Calculated properties

Q: What does r2SCAN give for a (010) slab of Fe2Nb2O7 (C2/m) (film thickness 12.1 Å)?
A: The magnetic moment per atom is 0.73 Bohr magnetons per atom.

Task: estimate the PBEsol result for a thin (010)-oriented layer of MnCr2TaO8 (slab thickness of about 10 Å, indexed in the ordered cell, O atoms nearest the surface replaced with Se).
Answer: work function 5.48 eV

Task: estimate the WC result for a (10-10) slab of delafossite silver indium oxide (film thickness 3.8 Å).
Answer: work function 5.22 eV

Q: What does LDA give for a (11-20) slab of CsRbLa2O4 (P-6m2) (film thickness 7.4 Å)?
A: The VBM depth below vacuum is 2.91 eV.

Task: estimate the r2SCAN result for the (100) surface of TaNb2As (I-4) (10.3 Å film).
Answer: work function 3.83 eV

Task: estimate the PET-OMat-S (machine-learned potential) result for CdIn2SnAs2P2 (Fmm2).
Answer: Hill shear modulus 27.31 GPa, Young's modulus (Voigt–Reuss–Hill average) 69.56 GPa, Γ-point frequency of the computational cell's topmost phonon branch 303.5 cm-1, mixing energy relative to CdIn2SnAs4 and CdIn2SnP4 in the I-42m structure 5.917 meV per atom, Hill-averaged Poisson ratio 0.274 and aggregate compressional wave velocity VP 4.187 km s⁻¹

Q: What does HSE06 give for La3RhAu (Cmcm)?
A: The DOS within ~0.2 eV of EF is 0.695 states/eV per atom.

Task: estimate the HSE06 result for Cd on the Zn site (Cd_{Zn}) in zinc gallium selenide (P-42m) (25% Cd doping).
Answer: length of lattice vector a 5.487 Å, unit-cell parameter c 5.748 Å, ⟨dNN⟩ (dopant site, 4-fold coordination) 2.626 Å and volumetric strain based on volume per atom 1.908 %

Q: What does optPBE-vdW give for CoRhAs2 (Pmn2_1)?
A: The DOS within ~0.4 eV of EF is 0.558 states/eV per atom.

Q: What does vdW-DF-C09 give for AgCuF6 (R-3) (remark: doubtful: a missing or small moment may come from starting with too little spin, or none)?
A: The computed energy band gap is 0.00 eV.

Q: What does HSE06 give for K3AgF4 (P6_3/mmc)?
A: The ΔEf is -2.33 eV/atom.

Task: estimate the r2SCAN result for the (001) surface of GdCrO3 (Pnma) (10.5 Å film) (remark: not the ground state).
Answer: conduction band minimum below the vacuum level 3.11 eV

Q: What does GW (G₀W₀@PBEsol) give for a neutral P antisite on the As site (P_{As}) (site 2 of 5) in Ga6Al2P3As5 (Pm) (supercell of 32 atoms)?
A: The computed widest gap in the density of states around EF is 1.695 eV and the computed ε(lowest unoccupied) − ε(highest occupied) is 1.695 eV.

Q: What does MACE-MPA-0 (machine-learned potential) give for V2Pt3Zn (P4/mmm)?
A: The K0 is 209 GPa.

Task: estimate the HSE06 result for Ta3Nb2VC6 (C2/m).
Answer: DOS within ~0.4 eV of EF 0.325 states/eV per atom

Task: estimate the r²SCAN+D4 result for Sb on the Se site (Sb_{Se}) in CdZnSe2 (I-42d) (1-in-16 replacement) (remark: doubtful).
Answer: total spin magnetic moment of the cell 0.333 Bohr magnetons and maximum local spin moment 0.091 Bohr magnetons

Task: estimate the r2SCAN result for RbEuO2 (R-3m).
Answer: DOS within ~0.4 eV of EF 0.300 states/eV per atom, spin polarization around the Fermi energy 100 % and maximum local spin moment 5.922 Bohr magnetons

Task: estimate the HSE06 result for the (010) surface of Mg2AgInS4 (Cm) (6.1 Å film).
Answer: computed energy band gap 2.08 eV

Q: What does HISS give for Ga2AlBAs4 (Cm)?
A: The computed minimum direct energy gap is 1.655 eV and the harmonic average of the effective mass of holes over crystal directions is 0.197 m_e.

Experimentally, Ga2Al3N5 (alloy, P63mc) has a band gap of 5.0 eV (film, 10 K, band-edge photoluminescence peak).
Q: What does HSE06 give for a (001) slab of Ga2Al3N5 (I4/mmm) (film thickness 10.3 Å)?
A: The computed minimum direct energy gap is 4.078 eV.

Q: What does rVV10 give for a neutral Ti-on-W antisite in TiW2NbSe8 (P-6m2) (36-atom cell)?
A: The DOS within ~0.4 eV of EF is 0.524 states/eV per atom.

Task: estimate the vdW-DF3-opt2 result for W on the Cu site (W_{Cu}) in orthorhombic SrCuO2 (25% W doping).
Answer: DOS within ~0.4 eV of EF 0.202 states/eV per atom

Task: estimate the r²SCANh result for Cs4Fe4TeI15 (P1) (remark: not the ground state).
Answer: computed widest gap in the density of states around EF 1.066 eV, computed ε(lowest unoccupied) − ε(highest occupied) 1.066 eV and maximum local spin moment 3.785 Bohr magnetons

Q: What does HSE06 give for a neutral Ba vacancy in LiBaOH (P4/nmm) (32-atom cell) (remark: doubtful: the moment doesn't fit the electron count, so bands are partly filled on this k-mesh)?
A: The computed widest gap in the density of states around EF is 3.618 eV, the computed ε(lowest unoccupied) − ε(highest occupied) is 0.000 eV, the total spin magnetic moment of the cell is 1.5 Bohr magnetons and the maximum local spin moment is 0.288 Bohr magnetons.

Q: What does HSE06 give for the (101) surface of TaPd (P4/mmm) (11.5 Å film)?
A: The work function is 4.70 eV.

Q: What does r2SCAN give for P on the Te site (P_{Te}) (next to 2 Ac, 3 Na and 1 Sb) in Na2AcSbTe4 (P2/m) (1-in-16 replacement) (remark: doubtful: the cells may differ in a second way, such as a distortion that only some of them made, so their differences needn't come from the stated change)?
A: The cell length b is 4.587 Å and the volumetric strain based on volume per atom is -0.689 %.

Task: estimate the r²SCAN+D3(BJ) result for NiTeS (P3m1).
Answer: ΔEf -0.32 eV/atom

Q: What does PBEsol give for Co8Al (I4/mmm)?
A: The C13 is 183.0 GPa, the C33 is 299.8 GPa, the C44 is 159.3 GPa, the maximum local spin moment is 1.497 Bohr magnetons, the Hill-averaged Poisson ratio is 0.296 and the aggregate compressional wave velocity VP is 6.459 km s⁻¹.

Task: estimate the PBEsol result for Ti6Nb3FeCo2 (Cmmm).
Answer: mixing energy relative to Ti2NbCo and Ti2NbFe in the P4/mmm structure 3.887 meV per atom, Hill-averaged Poisson ratio 0.364, aggregate compressional wave velocity VP 5.721 km s⁻¹, vt (polycrystal) 2.642 km s⁻¹ and elastic Debye temperature θD 361.1 K

Task: estimate the PBEsol result for a neutral N-site vacancy (V_{N}) in Ca9In3N2 (P-3m1) (supercell of 28 atoms).
Answer: DOS within ~0.4 eV of EF 0.829 states/eV per atom

Task: estimate the r2SCAN result for a neutral Nb antisite on the Al site (Nb_{Al}) (site 1 of 4) in NbMoCoAl9 (P312) (supercell of 36 atoms).
Answer: DOS within ~0.4 eV of EF 0.490 states/eV per atom, spin polarization around the Fermi energy -4.50 % and maximum local spin moment 1.683 Bohr magnetons

Measurements on LaYbS3 (Pnma) find a band gap of 1.6 eV (diffuse reflectance).
Q: What does HSE06 give for beta-LaYbS3 (remark: 4f levels left out)?
A: The computed energy band gap is 1.57 eV.